- fluorite-type CoSi2 [Fm-3m], -2% uniaxial strain along [111]: LAK cell volume per atom 12.6 A^3/atom; vs lab value: unstrained CoSi2 (Fm-3m): volume 12.87 Å³/atom (diffraction)
- LaZrC [Pmmn]: optB88-vdW D(E) averaged from about 0.2 eV below to about 0.2 eV above E$_F$ 0.880 states/eV per atom
- ZrNbSiC [No. 186]: MACE-MPA-0 (machine-learned potential) elastic tensor component C$_{44}$ 121.3 GPa, Poisson's ratio (Voigt–Reuss–Hill average) 0.267, longitudinal sound velocity v$_l$ (polycrystalline) 6.718 km s⁻¹, polycrystalline transverse sound velocity 3.789 km s⁻¹, elastic Debye temperature θ$_D$ 508.8 K
- RhPtAl$_2$ [No. 47]: mBEEF enthalpy of formation -1.22 eV per atom
- Mg$_3$PCl$_3$ [No. 221]: TPSSh calculated VBM–CBM gap 3.20 eV
- LiSc$_2$BiO$_6$ [No. 146], 8 GPa: vdW-DF-cx cell volume per atom 11.5 A^3/atom
- V$_2$CuS$_4$ [No. 44]: HSEsol cell volume per atom 17.3 A^3/atom
- CsRb2YI6 [R3]: rev-vdW-DF2 enthalpy of formation -1.79 eV per atom